Calculated properties

SrTiO3 [P63/mmc], +3.6% biaxial strain in the (0001) plane; PBEsol (remark: doubtful); strain energy 28.70 meV per atom
monoclinic NbW3S4Se4 [Pm, No. 6]; r²SCAN+D3(BJ); minimum distance from Nb to its nearest neighbors 2.432 Å; distance from niobium to the furthest atom in its first coordination sphere 2.586 Å
Ti2N2ClBr [Pmm2], -0.75% biaxial strain in the (001) plane; LDA; calculated Eg (direct) 0.528 eV
gallium nitride (GaN), ε_biax = +2% in the (0001) plane; LDA; lowest optical-branch frequency at the BZ center (negative for an imaginary mode) 139.2 cm⁻¹
hexagonal BAlN2 [P-6m2, No. 187]; PBE; lowest optical-branch frequency at the BZ center (negative for an imaginary mode) -277.4 cm⁻¹
monoclinic TiSiN2O [Cc, No. 9]; SevenNet-l3i5 (machine-learned potential); G_VRH 42.53 GPa; E_VRH 113.7 GPa; νH 0.337; longitudinal wave speed cL in a polycrystal 7.912 km/s; polycrystalline transverse sound velocity 3.924 km/s; Debye temperature from elastic wave velocities 538.6 K
orthorhombic nickel monosilicide (NiSi) [Pmmn, No. 59]; MS2 (remark: doubtful: it includes the strain energy of another functional's geometry); E_form -0.32 eV atom⁻¹; vs experiment: NiSi (Pnma): formation enthalpy -85.3 kJ/mol (298 K)
tetragonal IrCoAl2 [P4/mmm, No. 123], uniaxial strain ε = -2% along [110]; PBE; magnetic moment per atom 0.06 Bohr magnetons per atom
monoclinic GeSi2O6 [C2, No. 5], ε_biax = +1.5% in the (001) plane; rigid-ion Morse (force field); strain energy 1.366 meV per atom; average in-plane stress (tensile positive) 1.043 GPa
trigonal ordered W0.5Mo0.5SSe [P3m1, No. 156], ε_biax = +0.5% in the (0001) plane; GLLB-SC; hole eff. mass (directional harmonic avg.) 0.751 m_0
WReO6 [P4/mmm], -3% biaxial strain in the (110) plane; WC; mean atomic volume 13.1 Å³ per atom
antiperovskite Co3SnC, ε_biax = -1.2% in the (001) plane; LDA; magnetic moment per atom 0.15 Bohr magnetons per atom
orthorhombic Sc2NbVAl4Sb4 [C222, No. 21]; PBEsol; E_form -0.27 eV atom⁻¹
rhombohedral silicon carbide (SiC) [R3m, No. 160]; rev-vdW-DF2; lattice parameter along the a axis 2.862 Å; length of lattice vector c 38.41 Å; ρ 2.932 g cm⁻³; ⟨dNN⟩ 1.817 Å; minimum nearest-neighbour distance for Si 1.812 Å; vs experiment: a = 3.073, c = 37.7 Å (15R); SiC (moissanite, P63mc): density 3.22 g/cm³ (synthetic)
rock-salt NaBr [Fm-3m], -1.2% biaxial strain in the (001) plane; HSE06@PBE; calculated Eg (direct) 5.211 eV; vs experiment: unstrained NaBr (NaCl structure, Fm-3m): band gap 7.5 eV
cubic Cs2NaBiI6 [Fm-3m, No. 225], ε_biax = +1.5% in the (111) plane; PBE (remark: doubtful); CBM effective mass 0.34 m_0
trigonal Y2Au2MgSn [P3m1, No. 156]; SCAN; density of states N(E) averaged over approximately EF ± 0.2 eV 0.676 states/eV per atom
willemite-II Si3N4 [I-43d]; PET-OMat-S+D3(BJ) (machine-learned potential); bulk modulus K 260 GPa; vs experiment: Si3N4 (β, P63/m): bulk modulus 236 GPa
ordered MoS1.5Se0.5, two-dimensional crystal, at the lattice parameters of Sn2S3Se; PBE (remark: doubtful); workfunction 5.43 eV
tetragonal cesium tetrachloroplatinate (Cs2PtCl4) [P4/mmm, No. 123]; revPBE; E_form -1.37 eV atom⁻¹
BaB6 [Pm-3m]; AM05; lowest optical-branch frequency at the BZ center (negative for an imaginary mode) 182.4 cm⁻¹
rhombohedral ordered Zr0.5Ti0.5N [R-3m, No. 166]; PET-OMat-S (machine-learned potential); structural energy difference relative to the C2/m form 1.28 meV per atom
orthorhombic SrPbZr2O6 [Pmm2, No. 25], uniaxial strain ε = -3.6% along [010]; HSE06@PBE (remark: doubtful: the k-points may have missed a band edge, or a crossing of bands); calculated Eg (direct) 5.073 eV
trigonal Na2VOF5 [P31, No. 144]; PBE+U; E_form -2.90 eV atom⁻¹
cubic barium stannate [Pm-3m, No. 221], uniaxial strain ε = +0.5% along [111]; PBEsol; lattice parameter along the a axis 4.131 Å; ρ 7.159 g cm⁻³; ⟨dNN⟩ 2.236 Å; minimum distance from Ba to its nearest neighbors 2.915 Å; distance from barium to the furthest atom in its first coordination sphere 2.927 Å; avg. transverse strain εT -0.121 %; vs experiment: unstrained BaSnO3 (Pm-3m): density 7.23 g/cm³ (calculated from lattice parameter); unstrained BaSnO3 (cubic perovskite, Pm-3m): a = 4.115 Å
trigonal ordered HgS0.5Se0.5 [P3m1, No. 156], ε_biax = -1.2% in the (0001) plane; MACE-MPA-0 (machine-learned potential) (remark: without LO-TO splitting); ω_max(Γ) 224 cm⁻¹
tetragonal Ba2PbSn3O9 [P4/mmm, No. 123], uniaxial strain ε = +1% along [100]; MACE-MPA-0 (machine-learned potential); mean atomic volume 14.5 Å³ per atom
monoclinic ordered Sn0.5Si0.5O2 [Cc, No. 9], uniaxial strain ε = -1.2% along [010]; MACE-MPA-0+D3(BJ) (machine-learned potential); strain energy 0.295 meV per atom; σ (uniaxial, tension positive) -0.486 GPa
YSc2N3 [Immm]; PBE; lattice parameter along the a axis 3.283 Å; lattice parameter b 4.676 Å; length of lattice vector c 9.874 Å; ρ 4.838 g cm⁻³; ⟨dNN⟩ 2.280 Å
tetragonal CuGeO2 [P4/nmm, No. 129], P = 7.5 GPa; PBEsol+U; density of states N(E) averaged over approximately EF ± 0.2 eV 0.300 states/eV per atom
rhombohedral ordered HgTe0.5S0.5 [R-3m, No. 166]; PBE; density of states N(E) averaged over approximately EF ± 0.2 eV 0.525 states/eV per atom; average Fermi velocity 5.624 10⁵ m/s; G_VRH 13.12 GPa; E_VRH 36.46 GPa; c11 71.60 GPa; c12 46.64 GPa
Pb2AlNbO6 [Pmm2], on the lattice of Pb2TiNbO6; PBEsol; calculated Eg (direct) 1.602 eV